Simulation summary

zinc-blende NbN (space group F-43m), (110) surface, 10.1 Å film
functional: GGA-PBE
density of states within about 0.2 eV of the Fermi level: 0.611 states/eV per atom

(11-20) ILa surface (space group No. 194), 4.0-Å-thick slab
functional: r²SCAN+rVV10
density of states within about 0.2 eV of the Fermi level: 1.772 states/eV per atom

TaWS4 (space group Cm), sheet, 2 layers
functional: PBE+D3(BJ)
density of states within about 0.2 eV of the Fermi level: 0.441 states/eV per atom

(110) full-Heusler MnNi2Sb surface, 4.2-Å-thick slab
functional: GGA-PBE
density of states within about 0.2 eV of the Fermi level: 0.754 states/eV per atom
spin polarisation near the Fermi level: -20.63 %
largest spin moment on one atom: 3.720 μB

(110) GeSiW surface (space group No. 123), 9.2-Å-thick slab
functional: GGA-PBEsol
remark: doubtful
density of states within about 0.2 eV of the Fermi level: 0.518 states/eV per atom

S2Se2SnTa (space group No. 6), sheet, 1 ML
functional: r²SCAN+rVV10
density of states within about 0.2 eV of the Fermi level: 0.382 states/eV per atom

(11-20) gamma-CMo surface, 10.2-Å-thick slab
functional: r²SCAN
density of states within about 0.2 eV of the Fermi level: 0.412 states/eV per atom

(001) CaGe surface (space group No. 63), 15.7-Å-thick slab
functional: LDA
density of states within about 0.2 eV of the Fermi level: 0.239 states/eV per atom

(110) rock-salt CHf surface (space group No. 225), 8.1-Å-thick slab
functional: LDA (VWN)
density of states within about 0.2 eV of the Fermi level: 0.438 states/eV per atom

AlB2-type ZrB2 (space group P6/mmm)
functional: LDA
density of states within about 0.2 eV of the Fermi level: 0.107 states/eV per atom

(110) body-centered tetragonal In surface, 12.2-Å-thick slab
functional: GGA-PBE
remark: doubtful
density of states within about 0.2 eV of the Fermi level: 0.540 states/eV per atom

NbTaC2 (space group P4/mmm)
functional: AM05
density of states within about 0.2 eV of the Fermi level: 0.334 states/eV per atom
mean Fermi velocity: 8.699 10⁵ m/s

(100) tetragonal C2Y surface, 7.2-Å-thick slab
functional: GGA-PBEsol
density of states within about 0.2 eV of the Fermi level: 0.335 states/eV per atom

CoNiSi2 (space group Pmm2), (110) surface, 6.5 Å film
functional: GGA-PBEsol
density of states within about 0.2 eV of the Fermi level: 0.606 states/eV per atom
spin polarisation near the Fermi level: -1.41 %
largest spin moment on one atom: 0.099 μB

(11-20) AgAl surface (space group No. 166), 7.3-Å-thick slab
functional: optB88-vdW
density of states within about 0.2 eV of the Fermi level: 0.314 states/eV per atom

Ta2NbAl9 (space group C2/m), (100) surface, 20.4 Å film
functional: LDA
density of states within about 0.2 eV of the Fermi level: 0.342 states/eV per atom

(101) As2Co2Sr surface (space group No. 139), 3.7-Å-thick slab
functional: r²SCAN
density of states within about 0.2 eV of the Fermi level: 0.680 states/eV per atom
spin polarisation near the Fermi level: -25.53 %
largest spin moment on one atom: 1.287 μB

Pd (space group Fm-3m), (110) surface, 5.5 Å film
functional: GGA-PBEsol
density of states within about 0.2 eV of the Fermi level: 2.238 states/eV per atom

C2TiZr (space group No. 166)
functional: r²SCAN
density of states within about 0.2 eV of the Fermi level: 0.132 states/eV per atom

(10-10) In5Mg surface (space group No. 189), 10.1-Å-thick slab
functional: r²SCAN
density of states within about 0.2 eV of the Fermi level: 0.422 states/eV per atom

(010) C4Hf2WZr surface (space group No. 12), 6.4-Å-thick slab
functional: r²SCAN
density of states within about 0.2 eV of the Fermi level: 0.388 states/eV per atom

(110) SiTi surface (space group No. 225), 7.2-Å-thick slab
functional: GGA-PBEsol
density of states within about 0.2 eV of the Fermi level: 0.950 states/eV per atom

Si2CGe (space group Cm)
functional: GGA-PBE
density of states within about 0.2 eV of the Fermi level: 0.127 states/eV per atom

(11-20) Ca2P surface (space group No. 166), 14.6-Å-thick slab
functional: GGA-PBEsol
density of states within about 0.2 eV of the Fermi level: 0.508 states/eV per atom

3R-S2Ta
functional: MS2
density of states within about 0.2 eV of the Fermi level: 0.773 states/eV per atom
mean Fermi velocity: 2.597 10⁵ m/s

(001) CW2 surface (space group No. 60), 7.8-Å-thick slab
functional: GGA-PBEsol
density of states within about 0.2 eV of the Fermi level: 0.617 states/eV per atom

(100) C49-Si2Ti surface, 7.1-Å-thick slab
functional: RPBE
density of states within about 0.2 eV of the Fermi level: 0.637 states/eV per atom

Bh CoPt (space group P-6m2)
functional: revPBE
density of states within about 0.2 eV of the Fermi level: 0.956 states/eV per atom
mean Fermi velocity: 3.802 10⁵ m/s
spin polarisation near the Fermi level: -63.09 %
largest spin moment on one atom: 1.953 μB
experimental value: CoPt (P4/mmm): ordered moment = 1.7 μB (for Co, on a powder)

Mg2Zn, (001) film, approximately 14 Å thick, with In on the outermost Mg sites
functional: GGA-PBE
remark: doubtful
density of states within about 0.2 eV of the Fermi level: 0.385 states/eV per atom

SnSi2CGe2 (space group I-4m2), (100) surface, 7.3 Å film
functional: WC
remark: doubtful
density of states within about 0.2 eV of the Fermi level: 0.363 states/eV per atom

C49 HfSi2 (space group Cmcm)
functional: r²SCAN
density of states within about 0.2 eV of the Fermi level: 0.203 states/eV per atom

(0001) CdSc3 surface (space group No. 194), 10.4-Å-thick slab
functional: WC
density of states within about 0.2 eV of the Fermi level: 1.842 states/eV per atom